CTaTi3 in #12, point defect P(C), site fraction 1/6
functional: HSE06 hybrid DFT
D(E) averaged from about 0.4 eV below to about 0.4 eV above EF: 0.606 states/eV per atom

CrFeCo2 in P4/mmm
functional: r2SCAN+rVV10
remark: doubtful
D(E) averaged from about 0.4 eV below to about 0.4 eV above EF: 0.618 states/eV per atom
spin polarisation of the electronic states near the Fermi level: -85.79 %
highest spin magnetic moment among all atomic sites: 3.132 μB

Ba2NRuZn in #123
functional: DFT (PBEsol)
D(E) averaged from about 0.4 eV below to about 0.4 eV above EF: 0.521 states/eV per atom

full-Heusler Co2MnSn, point defect Fe(Co), site fraction 1/16
functional: DFT (PBEsol)
length of lattice vector a: 5.898 angstrom
average of the 8 shortest interatomic distances from the doping site: 2.548 angstrom
volume change per atom: -0.129 %

ordered FrAg2CuTe1.5S0.5 in #8
functional: r2SCAN meta-GGA
direction-averaged hole mass mh (harmonic mean): 0.610 m_e
ΔE_mix vs. C2/m FrAg2CuTe2 and C2/m FrAg2CuS2: 4.911 meV/atom

Ge9Si2Sn in #8, point defect Si(Ge)^{0} (site 8 of 9), 36-atom simulation cell
functional: HSE06 hybrid DFT
calculated widest gap in the density of states around EF: 0.548 eV
calculated energy of the lowest unoccupied state relative to the highest occupied state: 0.548 eV

Au3Pt (11-20) surface in #187, film thickness 7.0 Å
functional: HSE06 hybrid DFT
WF: 5.05 eV

GaAl2C in P63/mmc, (10-10) surface, 5.3 Å film
functional: DFT-LDA
calculated electronic band gap: 0.00 eV

Li2O in #225, point defect Re(Li), site fraction 1/32
functional: CAM-B3LYP
remark: doubtful
calculated widest gap in the density of states around EF: 4.961 eV
experiment: undoped Li2O (Fm-3m): band gap 8.0 eV

GeLaNi in #129
functional: mBEEF
remark: doubtful: it includes the strain energy of another functional's geometry
E_f: -0.75 eV per atom

Ra2Sn (111) surface in #225, film thickness 9.8 Å
functional: SCAN+rVV10
remark: doubtful: it includes the strain energy of another functional's geometry
E_surf: 0.36 J/m²

alpha-CsO4Re (001) surface, film thickness 7.3 Å
functional: DFT (PBEsol)
conduction band minimum below the vacuum level: 2.93 eV

ordered Sr0.5Ca0.5TiO3 in #121, point defect V(Ti)^{0}, 40-atom simulation cell
functional: N12
net spin magnetic moment per cell: 4.001 μB
highest spin magnetic moment among all atomic sites: 0.409 μB

FeO6RuSr (11-20) surface in #149, film thickness 7.6 Å
functional: DFT (PBEsol)
remark: doubtful
conduction band minimum below the vacuum level: 5.76 eV

GeO4Ti in #47
functional: r2SCAN meta-GGA
electron effective mass: 0.66 m_e

Ga2InLa4 in #166
functional: DFT (PBEsol)
D(E) averaged from about 0.2 eV below to about 0.2 eV above EF: 1.020 states/eV per atom
C11: 63.78 GPa
C12: 51.85 GPa
C13: 22.53 GPa
C33: 84.58 GPa
C44: 9.17 GPa

Ga3Al5P5As3 in Cm, neutral P vacancy (site 1 of 5), 32-atom cell, from the pure elements
functional: HSE06 hybrid DFT
remark: doubtful: it includes the strain energy of another functional's geometry
energy of formation: 3.80 eV

ordered RuGe0.5Sn0.5 (110) surface in #123, film thickness 4.4 Å
functional: HSE06 hybrid DFT
remark: doubtful: it includes the strain energy of another functional's geometry
E_surf: 1.50 J/m²

ZrPd6Au2 in C2/m, (100) surface, 8.4 Å film
functional: r2SCAN meta-GGA
WF: 4.74 eV

SnGe6S3Te4 in Cm
functional: DFT (PBEsol)
length of lattice vector a: 7.190 angstrom
lattice parameter b: 27.22 angstrom
cell length c: 4.215 angstrom

BaSrMgZnN in Pmmm
functional: DFT (PBEsol)
length of lattice vector a: 4.127 angstrom
lattice parameter b: 5.454 angstrom
cell length c: 16.63 angstrom
theoretical density: 4.373 g/cm³
mean nearest-neighbor separation: 2.606 angstrom
average distance d_avg from Zn to the 8 nearest atoms: 3.438 angstrom

CaCu2Sb2O4Se2 in P-1, P substituting for Se, 1 in 8
functional: PET-OMat-S (machine-learned potential)
remark: doubtful: it includes the strain energy of another functional's geometry
energy of substitution: 0.94 eV

As3SSbSc5 in #44
functional: r2SCAN meta-GGA
D(E) averaged from about 0.4 eV below to about 0.4 eV above EF: 0.235 states/eV per atom
ΔE_mix vs. Immm Sc5As4S and Immm Sc5Sb4S: 23.26 meV/atom

Bi9CaLa2 in #123, point defect B(i)^{0}, 24-atom simulation cell
functional: r2SCAN+D3(BJ)
D(E) averaged from about 0.4 eV below to about 0.4 eV above EF: 0.470 states/eV per atom